TiAgCu4 [F-43m, cubic]
functional: PET-OMat-S (machine-learned potential)
lowest zone-center optical phonon frequency (negative if imaginary): 89.40 cm⁻¹

Ga2Al3PSb4 [R3m, rhombohedral]
functional: rSCAN
remark: doubtful: it includes the strain energy of another functional's geometry
E_form: -0.3 eV/atom

GeSb2Te4 [R3m, rhombohedral], +2% biaxial strain in (0001), no Poisson relaxation
functional: rVV10
remark: without LO-TO splitting
highest optical phonon frequency at Γ: 163 cm⁻¹
lab value: GeSb2Te4 (alloy, R-3m): highest zone-centre phonon 172.5 cm⁻¹ (film, Raman scattering at 633 nm)

ordered Ba0.5Sr0.25Ca0.25 [F-43m, cubic]
functional: MACE-MPA-0 (machine-learned potential)
E_form: 0.0 eV/atom

RbYS2 [P63/mmc, hexagonal], +2.25% biaxial strain in (10-10), no Poisson relaxation
functional: r2SCAN meta-GGA
remark: without LO-TO splitting
highest optical phonon frequency at Γ: 303 cm⁻¹

CaMgTe2 [R-3m, rhombohedral]
functional: DFT (PBEsol)
zero-frequency electronic refractive index (directional average): 2.770
birefringence Δn (n_e − n_o): 0.013

Cu2ZnTiS2Se2 [Fmm2, orthorhombic]
functional: MS0
remark: doubtful: it includes the strain energy of another functional's geometry
E_form: -0.7 eV/atom

Be2CuAlTe4 [I-42m], at 1.5 GPa
functional: DFT (PBEsol)
calculated band-gap energy: 1.4 eV

LiCd2InTe2Se2 [Fmm2, orthorhombic]
functional: DFT (PBEsol)
remark: doubtful
ε_s: 11

ZnTiF6 [Fm-3m, cubic]
functional: DFT (PBEsol)
remark: doubtful
average electron effective mass: 6.53 m_e

LaTiRh2Zn [I-4m2]
functional: OFR2
E_form: -0.6 eV/atom

CsInW2O8 [P-3m1, trigonal], (10-10) biaxial strain, ε = -3%
functional: r2SCAN meta-GGA
ε_s: 5

PtPdSe4 [C2/m, monoclinic], +1.5% biaxial strain in (100), no Poisson relaxation
functional: rVV10
remark: without LO-TO splitting
highest optical phonon frequency at Γ: 205 cm⁻¹

Ag3Ga [Pm-3m], -0.8% biaxial strain in the (111) plane
functional: r2SCAN meta-GGA
near-Fermi-level density of states (DOS, window half-width ≈ 0.2 eV): 0.298 states/eV per atom
mean Fermi velocity ⟨v_F⟩: 12.01 10⁵ m/s
total energy per atom referenced to zero strain: 1.130 meV per atom
avg. in-plane stress (+ = tension): -1.315 GPa

ScRhZnCd3 [R3m, rhombohedral]
functional: DFT (PBEsol)
E_form: -0.2 eV/atom

Mg3Sc4Zr [P4/mmm, tetragonal]
functional: r²SCAN+rVV10+SOC
volume per atom: 23 Å³/atom

Ni2Cu2InSn [I4mm, tetragonal]
functional: MACE-MPA-0 (machine-learned potential)
stiffness matrix element C44: 38.41 GPa
Hill-averaged Poisson ratio: 0.357
polycrystalline longitudinal sound velocity: 4.048 km/s
polycrystalline transverse sound velocity: 1.907 km/s
Debye temperature Θ_D from the average sound velocity: 257.9 K

Ge2Si7C [R3m, rhombohedral]
functional: HSEsol
near-Fermi-level density of states (DOS, window half-width ≈ 0.2 eV): 0.025 states/eV per atom

Ba2Mg2As2O [I4/mmm, tetragonal]
functional: SevenNet-0 (machine-learned potential)
remark: doubtful: it relaxed to a cell whose proportions differ from the given one's by over 8%
G_VRH: 27.61 GPa
VRH-averaged elastic modulus E: 72.49 GPa
stiffness matrix element C11: 87.30 GPa
stiffness matrix element C12: 57.10 GPa
stiffness matrix element C13: 44.62 GPa
stiffness matrix element C33: 114.6 GPa

Ba2RhVO6 [Fm-3m, cubic]
functional: DFT (PBEsol)
G_VRH: 92.77 GPa
VRH-averaged elastic modulus E: 238.3 GPa
stiffness matrix element C11: 295.2 GPa
stiffness matrix element C12: 128.6 GPa
stiffness matrix element C44: 99.66 GPa

IrNi2Ag [R-3m, rhombohedral]
functional: DFT (PBEsol)
remark: without LO-TO splitting
highest optical phonon frequency at Γ: 259 cm⁻¹

MgNi2Cu3 [P6/mmm]
functional: EAM (force field)
volume per atom: 15 Å³/atom

NbTi2Ru [P4/mmm, tetragonal]
functional: HSE06 hybrid DFT
remark: doubtful: it includes the strain energy of another functional's geometry
E_form: -0.5 eV/atom

BaSnSeTe [Pmm2]
functional: OFR2
remark: doubtful
reciprocal of the direction-averaged inverse hole effective mass: 0.147 m_e